In the lab, unstrained Ba2CaO6W (I4/m) shows an optical gap of 3.6 eV (at room temperature, from the onset of optical absorption). When Ba2CaO6W (space group I4/m, no. 87) (-4.5% (110) biaxial strain) is calculated with HSE06@PBE, the theoretical direct band gap is 4.858 eV. When Na2OTe (space group P31m, no. 157) is calculated with r²SCAN, the theoretical direct band gap is 1.207 eV. We ran HSE06@PBE on Hf2KLaO6 (space group Amm2, no. 38) (initial space group Cm) and found that its theoretical direct band gap is 5.878 eV. We ran GGA-PBE on H2Sr (space group Fm-3m, no. 225) and found that its theoretical direct band gap is 2.925 eV. When Sr2HfSnO6 (space group P4/m) is calculated with B3LYP, the theoretical direct band gap is 6.059 eV. When LiBeAs (space group P63/mmc) is calculated with GGA-PBEsol, the theoretical direct band gap is 1.706 eV. When ordered Hf0.5Ti0.5S2 (space group P-4m2, no. 115) is calculated with GGA-PBE, the theoretical direct band gap is 0.360 eV. When SrSc2TiO6 (space group R32) is calculated with LAK, the theoretical direct band gap is 2.472 eV. When Hg5PbS6 (space group Pm, no. 6) is calculated with HSE03, the theoretical direct band gap is 1.050 eV. We ran HSE06@PBE on HfSiO4 (space group F-43m) (-0.75% biaxial strain in the (001) plane) and found that its theoretical direct band gap is 6.372 eV. When CaF2 (Fm-3m) is measured, the smallest direct gap is 12.1 eV (far-UV reflectance). We ran HSEsol on CaF2 (space group Pmc2_1, no. 26) and found that its theoretical direct band gap is 8.932 eV. When AlN6Sc4Y (space group C2/m, no. 12) is calculated with DFT-LDA (remark: doubtful: the gap is so narrow that the bands may be crossed or inverted), the theoretical direct band gap is 0.576 eV. When Hg2Te3Zn (space group C2, no. 5) is calculated with PBE0@PBE, the theoretical direct band gap is 1.759 eV. When HfTiO4 (space group I-4m2) is calculated with mBJ, the theoretical direct band gap is 3.564 eV. When GaO8P2Sc (space group P-4, no. 81) (-2% (001) biaxial strain) is calculated with HSEsol, the theoretical direct band gap is 6.842 eV. We ran GW (G0W0@PBE) on brucite (H2MgO2) ([0001], [1-100] shear strain component = +4.5%) and found that its theoretical direct band gap is 7.412 eV. As measured, unstrained O3SrTi (cubic perovskite) has a smallest direct gap of 3.75 eV (Γ-Γ). We ran GGA-PBEsol on O3SrTi (space group Pm-3m, no. 221) (using the SrZrO3 cell parameters) and found that its theoretical direct band gap is 1.931 eV. We ran DFT-LDA on CaO2Sn (space group P4mm, no. 99) (using the PbSnO2 cell parameters) and found that its theoretical direct band gap is 1.987 eV. When Ba2S3 (space group I4_1md, no. 109) is calculated with HSE06@PBE, the theoretical direct band gap is 2.550 eV. As measured, O2Ti (Pbca) has a band gap of 3.2 eV (brookite, approximate). When brookite O2Ti (space group Pbca, no. 61) is calculated with HSE, the theoretical direct band gap is 3.780 eV. When ordered Sc0.5Ga0.5YN2 (space group P-42m, no. 111) is calculated with GW (G0W0@PBE), the theoretical direct band gap is 1.264 eV. When scheelite CaO4W is calculated with GGA-PBE, the theoretical direct band gap is 4.020 eV. When ordered Mg0.125Cd0.875Se0.375Te0.625 (space group Cm, no. 8) (uniaxial [010] strain of +1%) is calculated with GGA-PBE, the theoretical direct band gap is 0.616 eV. Experiment gives MgO (Fm-3m) a band gap of 7.8 eV. When MgO (space group P4_2/mnm, no. 136) is calculated with HSE06@PBE, the theoretical direct band gap is 5.120 eV.